DFT results

| Formula | Space group | System | Theory | Remark | Result | measured |
|---|---|---|---|---|---|---|
| delafossite copper(I) aluminate | R-3m, No. 166 | -1% uniaxial strain along [0001] | r2SCAN | - | lowest optical phonon at the zone centre (negative if imaginary) 155.2 cm⁻¹; mean lattice thermal conductivity at 300 K 66.21 W/(m K); lattice thermal conductivity across the c axis at 300 K 59.66 W/(m K); lattice thermal conductivity along the c axis at 300 K 79.30 W/(m K); mean lattice thermal conductivity at 300 K with a single isotope of each element 67.28 W/(m K) | unstrained CuAlO2 (delafossite, R-3m): thermal conductivity = 3.5 W/(m K) (298 K, bulk material) |
| HfZrSnS6 (hafnium zirconium tin sulfide) | R3, No. 146 | - | vdW-DF3-opt1 | - | calculated smallest direct gap 0.911 eV | - |
| Ru-Al compound RuAl2 | Fddd, No. 70 | -3% biaxial strain in the (001) plane | LDA | - | volume 12.8 Å³/atom | - |
| In2Ga4PBi5 | P3m1 | - | r2SCAN | - | lowest optical phonon at the zone centre (negative if imaginary) 20.19 cm⁻¹ | - |
| AsVO4 | I41/amd | - | HSE06 | - | mean electron mass 0.80 m_e | - |
| 3R-MoSe2 | R3m | -3% uniaxial strain along [11-20], other dimensions held | GFN1-xTB (tight binding) | doubtful: it relaxed to a cell whose proportions differ from the given one's by over 8%; without LO-TO splitting | top optical phonon 295 cm-1 | MoSe2 (bilayer, P63/mmc): highest zone-centre phonon = 354 cm⁻¹ (few layers, 2 layers, 4 K, near-resonant Raman) |
| W4InScCu2O16 | C2, No. 5 | - | PBEsol | - | volume 11.4 Å³/atom | - |
| zinc orthosilicate | I-42m, No. 121 | - | vdW-DF | - | elastic constant C13 81.48 GPa; elastic constant C33 101.8 GPa; elastic constant C44 50.65 GPa; Poisson's ratio (Hill average) 0.338; longitudinal speed of sound in a polycrystal 5.911 km/s; transverse speed of sound in a polycrystal 2.927 km/s | - |
| RbPbIrH6 (rubidium lead iridium hydride) | P3m1, No. 156 | on the lattice of KPbIrH6 | PBEsol | - | lowest optical phonon at the zone centre (negative if imaginary) 56.25 cm⁻¹; mean electronic relative permittivity 5.830; long-wavelength refractive index (mean over directions) 2.415; birefringence (extraordinary less ordinary index) -0.529 | - |
| Sc2RhNi | P4/mmm | - | HSE06 | - | density of states within about 0.2 eV of the Fermi level 0.386 states/eV per atom; mean Fermi velocity 6.474 10⁵ m/s; shear modulus (Hill average) 53.30 GPa; Young's modulus (Hill average) 140.8 GPa; elastic constant C11 213.9 GPa; elastic constant C12 82.85 GPa | - |
| PbCsCO3F | P-6m2, No. 187 | +1% biaxial strain in the (0001) plane | PET-OMat-S (machine-learned potential) | without LO-TO splitting | top optical phonon 1381 cm-1 | unstrained PbCsCO3F (P-6m2): highest zone-centre phonon = 1407 cm⁻¹ (vibrational spectroscopy) |
| CuPS3 | P42/mnm | +2.4% uniaxial strain along [001] | PBEsol | doubtful | mean electronic relative permittivity 7.701; long-wavelength refractive index (mean over directions) 2.775 | - |
| B35 iron monogermanide | - | -3.6% uniaxial strain along [1-100], other dimensions held | WC | - | net moment 0.68 μB/atom | unstrained FeGe (B20, P213): saturation moment per atom = 0.5 μB (bulk, field-saturated helimagnet) |
| CaGaN (calcium gallium nitride) | P4/nmm, No. 129 | - | vdW-DF3-opt2 | - | volume 15.8 Å³/atom | volume = 16.05 Å³/atom (diffraction) |
| ZrCu3S4 (zirconium copper sulfide) | P-43m, No. 215 | on the lattice of TiCu3S4 | HSE06 | doubtful: the average over energy may be far from the value at the Fermi level itself, and can even change the other way | density of states within about 0.2 eV of the Fermi level 0.925 states/eV per atom | - |
| silver gallium ditelluride | I-42d, No. 122 | - | PBEsol on HSE06 bands + SOC | - | electron mobility at 300 K (mean over directions) 2561 cm²/(V s); electron mobility at 300 K (in the basal plane) 2536 cm²/(V s); electron mobility at 300 K (along c) 2612 cm²/(V s); hole mobility at 300 K (mean over directions) 313.7 cm²/(V s); hole mobility at 300 K (in the basal plane) 256.0 cm²/(V s); hole mobility at 300 K (along c) 429.1 cm²/(V s) | hole mobility = 87 cm²/(V s) (1.1e+16 carriers per cm³, 295 K, Hall mobility) |
| orthorhombic tridymite (silicon dioxide) | C222_1, No. 20 | +1% biaxial strain in the (001) plane, other dimensions held | HSE06 | - | mean distance to the nearest neighbour 1.606 Å; shortest distance from O to its first shell of neighbours 1.602 Å; longest distance from O to its first shell of neighbours 1.610 Å | - |
| zinc silicon diarsenide | R3m, No. 160 | -1% biaxial strain in the (11-20) plane | r2SCAN | - | volume 21.5 Å³/atom | - |
| Nb2MoCN2 | I4/mmm, No. 139 | - | MACE-MPA-0 (machine-learned potential) | - | bulk modulus 271 GPa | - |
| Rh-In compound Rh3In | I4/mmm, No. 139 | - | PBEsol+DMFT | - | largest lasting moment of a d shell in the paramagnet 0.150 μB; largest instantaneous moment of a d shell 1.276 μB; mass enhancement of the quasiparticles 1.231 | - |
| Ba-Bi compound BaBi | C2/m, No. 12 | - | LDA | doubtful: it includes the strain energy of another functional's geometry | energy of formation -0.88 eV/atom | - |
| Sc2InAlN4 | R-3m | -0.75% biaxial strain in the (0001) plane | DD-r2SCANH | - | calculated band gap 2.60 eV | - |
| Sr-Al-Zn compound Sr2Al3Zn | R-3m, No. 166 | - | r2SCAN | - | volume 23.1 Å³/atom | - |
| HgCd5S4Te2 | P3m1, No. 156 | - | PBEsol | - | lowest optical phonon at the zone centre (negative if imaginary) 18.87 cm⁻¹ | - |